Computed values

UTa4C5 (I4/m, tetragonal)
functional: r²SCAN
formation energy: -0.61 eV/atom

TiVO4 (I-4m2, tetragonal)
functional: r²SCAN
maximum local moment m_max: 0.82 μ_B
saturation magnetization: 0.17 T
absolute spin polarisation at the Fermi level: 100 %
magnetic energy difference ΔE = E_other − E_FM (lowest-energy other order): 5 meV per magnetic atom

(H3O)Na2(HF)(HF2)2F (C2/m, monoclinic)
functional: r²SCAN+rVV10
volume: 10.2 Å3/atom

Ba2CrO3 (Immm)
functional: r²SCAN
maximum local moment m_max: 2.79 μ_B
saturation magnetization: 0.00 T
magnetic energy difference ΔE = E_other − E_FM (lowest-energy other order): -160 meV per magnetic atom

Na3MnI2Cl3 (P2/m, monoclinic)
functional: r²SCAN+U
volume: 27.5 Å3/atom

thiodithiazyl dichloride (P1, triclinic)
functional: r²SCAN+D4
theoretical energy band gap: 1.65 eV

RbGd3S5 (Cmcm)
functional: GGA-PBE
formation energy: -1.95 eV/atom

CsTl4I5 (C2/m)
functional: GGA-PBE
crystallographic density D_x: 5.74 g/cm3
cohesive energy per atom: 2.36 eV/atom

BaZn2Al2 (I4/mmm, tetragonal)
functional: r²SCAN
crystallographic density D_x: 4.82 g/cm3
decomposition energy ΔE_d (compound minus competing phases): 0 meV per atom
cohesive energy per atom: 2.71 eV/atom
electronic DOS g(E_F): 0.39 per eV per atom

Nb4SiB4 (Immm, orthorhombic)
functional: GGA-PBE
crystallographic density D_x: 7.05 g/cm3
decomposition energy ΔE_d (compound minus competing phases): 139 meV per atom
cohesive energy per atom: 7.01 eV/atom
electronic DOS g(E_F): 0.56 per eV per atom

Sr2CrZrO6 (Fm-3m)
functional: r²SCAN+U
magnetic moment per atom: 0.00 Bohr magnetons per atom

Mn2CoNi (P4/mmm)
functional: GGA-PBE
formation energy: 0.00 eV/atom

TlPb2SbTe4 (R3m, rhombohedral)
functional: rev-vdW-DF2
formation energy: -0.29 eV/atom

NaAlSiS4 (I-4, tetragonal)
functional: DD-r²SCANH
DD-r²SCANH direct–fundamental gap difference E_g,dir − E_g: 0.09 eV

lithium perrhenate (P3121, trigonal), gap: HSE06, wavelength: 589, thickness: 500
functional: r²SCAN with independent particles and HSE06's gap, at long wavelengths
zero-frequency IPA refractive index n(0): 1.76
zero-frequency birefringence at the independent-particle level: 0.007

rubidium peroxide (P62, hexagonal)
functional: r²SCAN
volume: 29.0 Å3/atom

lutetium oxychloride (P4/nmm, tetragonal), no spin
functional: HSE06+D3
formation energy: -3.28 eV/atom
measured: LuOCl (phase not stated): formation enthalpy = -990 kJ/mol (298 K)

Mn4TaS8 (C2/m, monoclinic)
functional: r²SCAN
crystallographic density D_x: 4.34 g/cm3
decomposition energy ΔE_d (compound minus competing phases): 90 meV per atom
cohesive energy per atom: 4.32 eV/atom
electronic DOS g(E_F): 0.20 per eV per atom

calcium ferrite (Cmc21, orthorhombic)
functional: r²SCAN+U
volume: 13.3 Å3/atom

Ba2YInTe5 (Cmc21, orthorhombic)
functional: r²SCAN+rVV10
volume: 36.2 Å3/atom
measured: volume = 35.49 Å³/atom (153 K, diffraction)

TiIrGe (Pnma, orthorhombic), no spin
functional: r²SCAN
formation energy: -0.78 eV/atom

Cr2F5 (C2/m)
functional: r²SCAN+U
volume: 14.9 Å3/atom
measured: Cr2F5 (C2/c): volume = 12.87 Å³/atom (diffraction)

Li4Ti3O8 (F222, orthorhombic)
functional: HSE06
theoretical energy band gap: 3.58 eV

GdRuO3 perovskite
functional: r²SCAN
crystallographic density D_x: 8.69 g/cm3
decomposition energy ΔE_d (compound minus competing phases): 65 meV per atom
cohesive energy per atom: 6.15 eV/atom
electronic DOS g(E_F): 0.36 per eV per atom